DFT results

- rock-salt CrN in Fm-3m, No. 225: r²SCAN computed band gap 0.29 eV
- SbS in P-3m1: r2SCAN+rVV10 computed band gap 0.00 eV
- SrIn2P2 in P63/mmc: GW (G₀W₀@HSE06) computed band gap 1.21 eV
- AlGeTe in R-3m, No. 166: HSE computed band gap 1.26 eV
- Mg2PN3 in Cmc21: HSE computed band gap 5.06 eV [experiment: band gap = 5.0 eV (powder, diffuse reflectance)]
- Sb4S5Cl2 in Pnma, No. 62: HSE computed band gap 2.39 eV
- Sc4PdZn3 in Im-3m: r²SCAN computed band gap 0.00 eV
- La2Co2O3Te2 in I4/mmm, No. 139: HSE computed band gap 2.26 eV
- Zr3GaO in Cmcm, No. 63: r²SCAN computed band gap 0.00 eV
- LiLa2RuO6 in P21/c, No. 14: HSE computed band gap 2.57 eV
- 1T-Nb2CS2 in P-3m1: vdW-DF3-opt2 computed band gap 0.00 eV [experiment: Nb2CS2 (MXene): band gap = 0 eV (a metal, no gap)]
- Ba2ZnTeO6 in Fm-3m: HSE computed band gap 2.62 eV [experiment: Ba2ZnTeO6 (12-layer polytype, R-3m): band gap = 3.52 eV (powder, UV-visible absorption)]
- LiAuSe2 in C2/m, No. 12: HSE computed band gap 0.00 eV
- LiCaFeF6 in P-31c: HSE computed band gap 5.42 eV
- La4Ni3Zn in Pmm2, No. 25: r²SCAN computed band gap 0.00 eV
- C12N2Br2F8 in P21/c, No. 14: r2SCAN+D4 computed band gap 2.04 eV
- stannite-type Cu2CdSiTe4: HSE06+D3 computed band gap 1.42 eV
- zinc-blende AlAs in F-43m, No. 216: HSE computed band gap 2.09 eV [experiment: band gap = 2.23 eV (4 K)]
- La2Te5 in Cmcm, No. 63: HSE computed band gap 0.00 eV
- Gd2ZrO5 in Cmcm, No. 63: r²SCAN computed band gap 4.29 eV
- ZnBeO2 in Pmc21, No. 26: r²SCAN computed band gap 3.18 eV
- NdMg2FeO6 in Pc, No. 7: r²SCAN (remark: 4f levels left out) computed band gap 1.54 eV
- AgGaTe2 in I-42d: HSE computed band gap 1.25 eV [experiment: band gap = 1.15 eV]
- chalcopyrite LiAlTe2: G0W0 with spin-orbit coupling computed band gap 3.53 eV